Computed values

γ′-trinickel aluminide; r2SCAN+D3; aggregate shear modulus: 107 GPa; orientation-averaged Young's modulus: 274 GPa; Poisson's ratio of a randomly oriented polycrystal: 0.284; elastic constant C$_{11}$: 287 GPa; elastic constant C$_{12}$: 173 GPa; elastic constant C$_{13}$: 173 GPa [experiment: shear modulus 77.8 GPa (L1_2), Young's modulus 203.1 GPa (cubic L12, ceramic, 300 K), Poisson's ratio 0.305 (cubic L12, ceramic, 300 K), C11 224.3 GPa (cubic L12, single crystal), C12 149 GPa (L1_2, extrapolated to 0 K)]
lutetium manganite in P6$_{3}$cm, no. 185; r2SCAN+D3; aggregate shear modulus: 80.8 GPa; orientation-averaged Young's modulus: 211 GPa; Poisson's ratio of a randomly oriented polycrystal: 0.305; elastic constant C$_{11}$: 244 GPa; elastic constant C$_{12}$: 128 GPa; elastic constant C$_{13}$: 135 GPa
CdI2-type cobalt bromide; rVV10; aggregate shear modulus: 12.6 GPa; orientation-averaged Young's modulus: 32.7 GPa; Poisson's ratio of a randomly oriented polycrystal: 0.299; elastic constant C$_{11}$: 66.6 GPa; elastic constant C$_{12}$: 27.3 GPa; elastic constant C$_{13}$: 12.6 GPa
niobium triselenide in P2$_{1}$/m, no. 11; rVV10; aggregate shear modulus: 22.9 GPa; orientation-averaged Young's modulus: 58.8 GPa; Poisson's ratio of a randomly oriented polycrystal: 0.283; elastic constant C$_{11}$: 56.8 GPa; elastic constant C$_{12}$: 20.8 GPa; elastic constant C$_{13}$: 30.3 GPa [experiment: Young's modulus 250 GPa (298 K, along chain axis, vibrating reed)]
beryllium aluminate in Pnma, no. 62; vdW-DF-cx; aggregate shear modulus: 152 GPa; orientation-averaged Young's modulus: 372 GPa; Poisson's ratio of a randomly oriented polycrystal: 0.220; elastic constant C$_{11}$: 416 GPa; elastic constant C$_{12}$: 118 GPa; elastic constant C$_{13}$: 105 GPa [experiment: shear modulus 160 GPa (chrysoberyl, single crystal, 298 K, isotropic average), Young's modulus 446 GPa, Poisson's ratio 0.3]
GdPdBi in F-43m; r2SCAN+D3; aggregate shear modulus: 42.6 GPa; orientation-averaged Young's modulus: 110 GPa; Poisson's ratio of a randomly oriented polycrystal: 0.293; elastic constant C$_{11}$: 146 GPa; elastic constant C$_{12}$: 60.4 GPa; elastic constant C$_{13}$: 60.4 GPa [experiment: Young's modulus 102 GPa (half-Heusler, polycrystal, PEM)]
TlSe-type thallium indium diselenide; r2SCAN+D3; aggregate shear modulus: 15.9 GPa; orientation-averaged Young's modulus: 40.6 GPa; Poisson's ratio of a randomly oriented polycrystal: 0.279; elastic constant C$_{11}$: 47.8 GPa; elastic constant C$_{12}$: 17.8 GPa; elastic constant C$_{13}$: 16.8 GPa [experiment: C11 42.11 GPa (single crystal, ultrasonic pulse-echo overlap), C12 12.59 GPa (single crystal, ultrasonic pulse-echo overlap), C13 8.93 GPa (single crystal, ultrasonic pulse-echo overlap)]
monazite-type cerium(III) phosphate; B3LYP; aggregate shear modulus: 51.2 GPa; orientation-averaged Young's modulus: 133 GPa; Poisson's ratio of a randomly oriented polycrystal: 0.297; elastic constant C$_{11}$: 232 GPa; elastic constant C$_{12}$: 71.3 GPa; elastic constant C$_{13}$: 71.6 GPa [experiment: shear modulus 58 GPa (polycrystal), Young's modulus 150 GPa (polycrystal)]